First-principles data

PBEsol0 predicts that ZrHfGe2O8 (Cm, #8) has a computed smallest direct gap of 6.141 eV. MACE-MPA-0 (machine-learned potential) predicts that MnCoTi2O6 (R3) (remark: not the ground state) has a volume of 11.1 Å³/atom. r²SCAN predicts that Sn3Au12Sb (Pmm2, #25) has a volume of 19.4 Å³/atom. GGA-PBEsol gives RuAgCuIn (Pmmm) a volume of 15.3 Å³/atom. PBE+D3(BJ) predicts that PtTe (R-3m, #166) (biaxially strained by -2% in the (0001) plane) has a volume of 22.0 Å³/atom. As measured, unstrained PtTe (R-3m) has a volume of 22.65 Å³/atom (diffraction). GGA-PBE gives wurtzite InN (P63mc) (-2% biaxial strain in the (10-10) plane) a lowest optical phonon at the zone centre (negative if imaginary) of 81.79 cm⁻¹. GGA-PBE predicts that triiron silicide (Pm-3m, #221) has a formation energy of -0.25 eV/atom. When Fe3Si (Fm-3m) is measured, the formation enthalpy is -103 kJ/mol (at 298 K, by metal solution calorimetry). GFN1-xTB (tight binding) predicts that W2SSe3 (P3m1, #156) (-3.6% equibiaxial strain in (0001), other strain components zero) has a hole mass (harmonic mean over directions) of 0.893 m_e, an energy relative to the unstrained cell of 34.43 meV/atom and a mean in-plane stress, positive in tension of -9.035 GPa. GGA-PBEsol gives V4HfN5 (Immm, #71) (in the HfTi4N5 lattice) a mean distance to the nearest neighbour of 2.063 Å and a mean distance from the V site to its 6 nearest neighbours of 2.130 Å. GGA-PBE gives YCsO2 (P63/mmc, #194) a computed band gap of 2.87 eV. MACE-MPA-0 (machine-learned potential) predicts that SnCoNi2 (F-43m, #216) (remark: not the ground state) has a volume of 13.0 Å³/atom. GGA-PBE predicts that Sn3CuAu2 (C2/m, #12) (biaxially strained by +0.5% in the (001) plane) has a longest distance from Au to its first shell of neighbours of 2.968 Å and a strain normal to the (001) plane of -0.555 %.